{"formula": "Cd5S3SeTe", "sg": "Imm2", "xc": "PBEsol", "formation enthalpy [eV atom⁻¹]": -0.54}
{"formula": "As4Ba8H2O", "sg": "I4/mmm, #139", "xc": "r²SCAN", "Debye temperature from elastic constants [K]": 211.4}
{"formula": "Mg6CdZnSe8 (magnesium cadmium zinc selenide)", "sg": "C2/m, #12", "xc": "SCAN", "electron effective mass [m_0]": 0.24}
{"formula": "TiO2 (titanium oxide)", "sg": "P3221, #154", "xc": "rigid-ion Morse (force field)", "mean atomic volume [A^3/atom]": 19.2, "experiment": "TiO2 (P42/mnm): volume = 10.38 Å³/atom (diffraction)"}
{"formula": "RbMgBi", "sg": "P4/nmm", "xc": "r²SCAN", "c33 [GPa]": 28.59, "c44 [GPa]": 8.50, "VRH Poisson's ratio": 0.240, "longitudinal acoustic velocity (polycrystalline average) [km s⁻¹]": 2.748, "transverse wave speed cT in a polycrystalline solid [km s⁻¹]": 1.607, "Debye temperature from elastic constants [K]": 160.7}
{"formula": "TaNbC2 (tantalum niobium carbide)", "sg": "P4/mmm, #123", "case": "+0.75% strain applied along the [110] axis", "xc": "WC", "DOS within ~0.2 eV of EF [states/eV per atom]": 0.340, "mean Fermi velocity ⟨vF⟩ [10⁵ m/s]": 8.520, "strain energy [meV atom⁻¹]": 1.084, "σ_uniaxial (tensile > 0) [GPa]": 4.291}
{"formula": "Pd3Nb2Se8 (palladium niobium selenide)", "sg": "Pbam, #55", "case": "(001) biaxial strain, ε = +2%", "xc": "PBEsol", "strain energy [meV atom⁻¹]": 1.928, "⟨σ∥⟩ (tension positive) [GPa]": 0.756}
{"formula": "GeO6Zr2", "sg": "I4/mmm, #139", "xc": "PBEsol", "formation enthalpy [eV atom⁻¹]": -2.63}
{"formula": "KYSn2O6", "sg": "Fm-3m", "xc": "LDA", "remark": "doubtful", "hole conductivity effective mass (directional harmonic mean) [m_0]": 1.043}
{"formula": "O4SiTe", "sg": "Cmmm, #65", "case": "under 10 GPa", "xc": "PBE", "longest O–neighbour distance in the first coordination sphere [Å]": 1.857, "volume strain εV [%]": -4.689}
{"formula": "6H-SZn", "sg": "P63mc, #186", "case": "(0001) biaxial strain, ε = -1.6%", "xc": "HSE06@PBE", "calculated Eg [eV]": 3.45, "experiment": "unstrained SZn (6H, P63mc): band gap = 3.84 eV"}
{"formula": "Ti2TaWCo8", "sg": "R3m", "case": "-1% biaxial strain in the (0001) plane", "xc": "SevenNet-0 (machine-learned potential)", "mean atomic volume [A^3/atom]": 12.2}
{"formula": "NaLiSb2Se4", "sg": "Pmm2", "case": "+1% uniaxial strain along [001]", "xc": "PET-OMAD-S (machine-learned potential)", "mean atomic volume [A^3/atom]": 24.1}
{"formula": "CuFeSeTe", "sg": "Pmm2, #25", "xc": "LDA", "remark": "doubtful: it includes the strain energy of another functional's geometry", "formation enthalpy [eV atom⁻¹]": 0.00}
{"formula": "Ga4I7 (gallium iodide)", "sg": "R-3m, #166", "xc": "r²SCAN", "mass density [g/cm3]": 4.325, "average nearest-neighbor distance [Å]": 2.787, "cell parameter a [Å]": 8.047, "cell length c [Å]": 47.95, "average distance from the I site to its first coordination shell [Å]": 2.665}
{"formula": "Ti-Mo compound TiMo3", "sg": "R-3m, #166", "xc": "MACE-MPA-0 (machine-learned potential)", "remark": "without LO-TO splitting", "highest-frequency Γ mode without LO–TO splitting [1/cm]": 260}